Simulation summary

ordered K2Se0.5S0.5 (space group P4/mmm) by PET-OMat-S+D3(BJ) (machine-learned potential) → volume 35 Å³ per atom
greenockite (cadmium(II) sulfide) by r2SCAN+rVV10 → volume 25 Å³ per atom; vs measured: volume = 25.12 Å³/atom (diffraction)
ordered GaSb0.25As0.5P0.25 (space group P-42m) by PBE → volume 24 Å³ per atom
RuHfCa2O6 (space group I4/m) by MACE-MPA-0 (machine-learned potential) → volume 13 Å³ per atom
HfGeSnSiO8 (space group I-4m2) by r2SCAN → volume 11 Å³ per atom
Sc3Al2N5 (space group C2/m) by r2SCAN → volume 10 Å³ per atom
GeSi2C2Sn (space group I-4m2) by MACE-MPA-0 (machine-learned potential) (remark: doubtful: it relaxed to a cell whose proportions differ from the given one's by over 8%) → volume 16 Å³ per atom
α-copper indium selenide by SevenNet-l3i5 (machine-learned potential) → volume 25 Å³ per atom; vs measured: volume = 24.26 Å³/atom (diffraction)
ordered GaTe0.5Se0.5 (space group R3m) by LDA → volume 26 Å³ per atom
Al4CuRu (space group I422) by r2SCAN → volume 15 Å³ per atom
Ru3LaGe2 (space group P6/mmm) by PBEsol → volume 17 Å³ per atom
Ga3InAl2P6 (space group Cm) by PET-MAD-S 1.6 (machine-learned potential) → volume 21 Å³ per atom
Pb2SSe (space group Cm) by PET-OMAD-S (machine-learned potential) → volume 27 Å³ per atom
Y2TeO6 (space group R-3) by MACE-MPA-0 (machine-learned potential) → volume 18 Å³ per atom; vs measured: Y2TeO6 (P212121): volume = 13.08 Å³/atom (293 K, diffraction)
Ta4VC5 (space group Immm) by PET-OMat-S (machine-learned potential) → volume 11 Å³ per atom
ordered Ta0.5Nb0.5C (space group C2/m) by PBE → volume 11 Å³ per atom